First-principles data

r²SCAN predicts that Rh3Ga (space group I4/mmm, no. 139) has a volume of 14 Å³/atom.
PBEsol predicts that MgMoN2 (space group P63/mmc) has a lattice parameter along the a axis of 2.898 angstrom and a unit cell dimension c of 10.51 angstrom. When it is measured, a = 2.924 Å (powder XRD).
r²SCAN predicts that a neutral Zn vacancy (next to 7 Pt, 1 Rh and 4 Zn) in RhPt5Zn6 (space group P2/m, no. 10) (supercell of 24 atoms) has an average outward relaxation of the first-neighbor shell around the defect of -0.028 angstrom and a maximum atomic displacement in the host lattice of 0.077 angstrom.
GFN1-xTB (tight binding) gives Ti6VMoC6N2 (space group Pm) a volume of 9 Å³/atom.
r2SCAN+D3(BJ)+SOC predicts that CaAs2(001) (space group Pnma, no. 62) (slab thickness = 20.7 Å) (remark: doubtful: it includes the strain energy of another functional's geometry) has a surface formation energy of 0.9 J m-2.
EAM (force field) gives TiCu2 (space group P63/mmc, no. 194) a G_VRH of 49.04 GPa, a VRH Young's modulus of 130.1 GPa, an elastic stiffness coefficient c11 of 199.4 GPa, an elastic stiffness coefficient c12 of 90.32 GPa, an elastic stiffness coefficient c13 of 83.39 GPa and an elastic stiffness coefficient c33 of 214.7 GPa.
HSE06 gives neutral interstitial Te in Cd3Se2Te (space group I-4m2, no. 119) (supercell of 30 atoms) a calculated largest eigenvalue gap in the neighborhood of the Fermi level of 1.226 eV and a calculated occupied-unoccupied gap of 1.226 eV.
r²SCAN predicts that Ti3NSe (space group Cmcm, no. 63) has a DOS within ~0.4 eV of EF of 0.595 states/eV per atom.